Crystal; Space group; Case; Method; Remark; Result; experiment
O2Si; P21/c; -2.25% equibiaxial strain in (100); GGA-PBEsol; -; "unit-cell parameter c 17.05 angstrom; D_calc 2.109 g/cm^3; mean NN distance 1.614 angstrom; shortest Si nearest-neighbour distance 1.603 angstrom; largest Si–ligand distance in the first coordination shell 1.628 angstrom"; unstrained O2Si (hexagonal): density = 2650 kg/m³ (298 K)
LiPt2V; P4/mmm; -; GGA-PBEsol; doubtful; unit-cell parameter c 7.011 angstrom; -
r-Al2Ti; -; -0.8% equibiaxial strain in (100); r2SCAN meta-GGA; -; "unit-cell parameter c 23.95 angstrom; D_calc 3.632 g/cm^3; mean NN distance 2.712 angstrom; shortest Ti nearest-neighbour distance 2.708 angstrom; largest Ti–ligand distance in the first coordination shell 3.002 angstrom; lattice strain perpendicular to the (100) planes 0.511 %"; "unstrained Al2Ti (I41/amd): density = 3.512 g/cm³ (X-ray density); unstrained Al2Ti (r-Al2Ti, HfGa2 type, I41/amd): a = 3.971, c = 24.313 Å"
BaF6Ir; R-3m; uniaxial strain ε = +3% along [11-20]; r2SCAN meta-GGA; -; "unit-cell parameter c 7.224 angstrom; D_calc 6.188 g/cm^3; mean NN distance 2.052 angstrom; shortest Ir nearest-neighbour distance 1.953 angstrom; largest Ir–ligand distance in the first coordination shell 1.958 angstrom; strain averaged over the two transverse directions -0.793 %"; -
Al3As2In4P5; R3m; uniaxial strain ε = +3% along [11-20]; HSE06 hybrid DFT; -; "unit-cell parameter c 69.72 angstrom; D_calc 4.109 g/cm^3; mean NN distance 2.455 angstrom; shortest As nearest-neighbour distance 2.444 angstrom; largest As–ligand distance in the first coordination shell 2.642 angstrom; strain averaged over the two transverse directions -0.760 %"; -
CO2; P42/mnm; external pressure of 1 GPa; HSE06+D3; -; "unit-cell parameter c 4.690 angstrom; D_calc 1.777 g/cm^3; mean NN distance 1.161 angstrom; shortest O nearest-neighbour distance 1.161 angstrom; largest O–ligand distance in the first coordination shell 1.161 angstrom"; CO2 (solid, Pa-3) at ambient pressure: density = 1.56 g/cm³ (solid)
Be2SSe; I-42d; -3% equibiaxial strain in (100); HSE06 hybrid DFT; -; "unit-cell parameter c 9.687 angstrom; D_calc 3.573 g/cm^3; mean NN distance 2.110 angstrom; shortest S nearest-neighbour distance 2.083 angstrom; largest S–ligand distance in the first coordination shell 2.088 angstrom; lattice strain perpendicular to the (100) planes 2.251 %"; -
Cu4In2Sn; R-3m; external pressure of 12 GPa; r2SCAN meta-GGA; doubtful: two programs disagree under PBEsol; unit-cell parameter c 41.61 angstrom; -
scheelite-type LuO4V; I41/a; uniaxial strain ε = +3% along [110]; r2SCAN meta-GGA; -; "unit-cell parameter c 10.91 angstrom; D_calc 6.988 g/cm^3; mean NN distance 1.826 angstrom; shortest Lu nearest-neighbour distance 2.303 angstrom; largest Lu–ligand distance in the first coordination shell 2.351 angstrom; strain averaged over the two transverse directions -1.045 %"; LuO4V (zircon-type, I41/amd): density = 6.266 g/cm³ (single crystal, 296 K, X-ray density, single-crystal X-ray diffraction)
CuAu-I-type MnPt; -; +1% equibiaxial strain in (100); GGA-PBEsol; -; "unit-cell parameter c 3.734 angstrom; D_calc 14.72 g/cm^3; mean NN distance 2.695 angstrom; shortest Mn nearest-neighbour distance 2.695 angstrom; largest Mn–ligand distance in the first coordination shell 2.769 angstrom; lattice strain perpendicular to the (100) planes -0.522 %"; unstrained MnPt (P4/mmm): c = 3.67 Å (powder)
As2WTe3; P-3m1; -; r2SCAN+rVV10; doubtful: two programs disagree under rev-vdW-DF2; unit-cell parameter c 23.12 angstrom; -
GeHg2Te4; I-4; -1% equibiaxial strain in (100); HSE06 hybrid DFT; -; "unit-cell parameter c 12.23 angstrom; D_calc 7.048 g/cm^3; mean NN distance 2.674 angstrom; shortest Te nearest-neighbour distance 2.603 angstrom; largest Te–ligand distance in the first coordination shell 2.863 angstrom; lattice strain perpendicular to the (100) planes 0.980 %"; -
AuCoO2; P63/mmc; -; HSE06 hybrid DFT; doubtful: two programs disagree under PBEsol; "unit-cell parameter c 12.07 angstrom; shortest Au nearest-neighbour distance 2.080 angstrom; largest Au–ligand distance in the first coordination shell 2.080 angstrom"; -
Co5Sb5V4; I-4; -1% equibiaxial strain in (100); r2SCAN meta-GGA; -; "unit-cell parameter c 5.690 angstrom; D_calc 7.947 g/cm^3; mean NN distance 2.388 angstrom; shortest V nearest-neighbour distance 2.329 angstrom; largest V–ligand distance in the first coordination shell 2.494 angstrom; lattice strain perpendicular to the (100) planes 0.817 %"; -
C21H12OSe2; P2/c; -; r2SCAN+D3(BJ); doubtful: two programs disagree under rVV10; unit-cell parameter c 7.450 angstrom; -
O2Sr; I4/mmm; uniaxial strain ε = -1% along [100]; HSE06 hybrid DFT; -; "unit-cell parameter c 6.716 angstrom; D_calc 4.759 g/cm^3; mean NN distance 1.844 angstrom; shortest Sr nearest-neighbour distance 2.599 angstrom; largest Sr–ligand distance in the first coordination shell 2.625 angstrom; strain averaged over the two transverse directions 0.270 %"; "unstrained O2Sr (CaC2 type, I4/mmm): c = 6.59 Å; unstrained O2Sr (I4/mmm): density = 4.78 g/cm³"
SnGeO4; I-4; -; HSE06 hybrid DFT; doubtful: two programs disagree under PBEsol; unit-cell parameter c 7.920 angstrom; -
PtPd2Cu9; P4/mmm; -1% uniaxial strain along [100]; r2SCAN meta-GGA; -; "unit-cell parameter c 11.10 angstrom; D_calc 10.89 g/cm^3; mean NN distance 2.594 angstrom; shortest Pd nearest-neighbour distance 2.594 angstrom; largest Pd–ligand distance in the first coordination shell 2.614 angstrom; strain averaged over the two transverse directions 0.422 %"; -
As2La2O2TiZn; P-4m2; uniaxial strain ε = +0.75% along [100]; r2SCAN meta-GGA; -; "unit-cell parameter c 9.214 angstrom; D_calc 6.155 g/cm^3; mean NN distance 2.467 angstrom; shortest As nearest-neighbour distance 2.559 angstrom; largest As–ligand distance in the first coordination shell 2.569 angstrom; strain averaged over the two transverse directions -0.214 %"; -
CdAs2; I4122; -0.8% biaxial strain in the (100) plane; HSE06 hybrid DFT; -; "unit-cell parameter c 4.664 angstrom; D_calc 5.735 g/cm^3; mean NN distance 2.525 angstrom; shortest As nearest-neighbour distance 2.430 angstrom; largest As–ligand distance in the first coordination shell 2.722 angstrom; lattice strain perpendicular to the (100) planes 1.099 %"; "unstrained CdAs2 (I4122): a = 7.95, c = 4.67 Å (powder, X-ray diffraction); unstrained CdAs2 (tetragonal, I4122): density = 5.88 g/cm³"
Ba3In2O6; I4/mmm; uniaxial strain ε = -1.5% along [100]; r2SCAN meta-GGA; -; "unit-cell parameter c 21.71 angstrom; D_calc 6.409 g/cm^3; mean NN distance 2.253 angstrom; shortest Ba nearest-neighbour distance 2.564 angstrom; largest Ba–ligand distance in the first coordination shell 2.792 angstrom; strain averaged over the two transverse directions 0.627 %"; unstrained Ba3In2O6 (I4/mmm): a = 4.192, c = 21.689 Å (diffraction)
chalcopyrite AgAlTe2; -; +3% equibiaxial strain in (100); HSE06 hybrid DFT; -; "unit-cell parameter c 12.46 angstrom; D_calc 5.145 g/cm^3; mean NN distance 2.693 angstrom; shortest Al nearest-neighbour distance 2.646 angstrom; largest Al–ligand distance in the first coordination shell 2.655 angstrom; lattice strain perpendicular to the (100) planes -3.641 %"; unstrained AgAlTe2 (chalcopyrite, I-42d): a = 6.309, c = 11.85 Å (298 K)
Ta4N5; I4/m; -2% biaxial strain in the (100) plane; r2SCAN meta-GGA; -; "unit-cell parameter c 4.186 angstrom; D_calc 13.43 g/cm^3; mean NN distance 2.079 angstrom; shortest Ta nearest-neighbour distance 2.051 angstrom; largest Ta–ligand distance in the first coordination shell 2.226 angstrom; lattice strain perpendicular to the (100) planes 1.217 %"; unstrained Ta4N5 (I4/m): a = 6.835, c = 4.272 Å
BaNiP4Pd; I-4m2; uniaxial strain ε = -1% along [100]; r2SCAN meta-GGA; -; "unit-cell parameter c 5.893 angstrom; D_calc 5.404 g/cm^3; mean NN distance 2.392 angstrom; shortest Ba nearest-neighbour distance 3.268 angstrom; largest Ba–ligand distance in the first coordination shell 3.784 angstrom; strain averaged over the two transverse directions 0.536 %"; -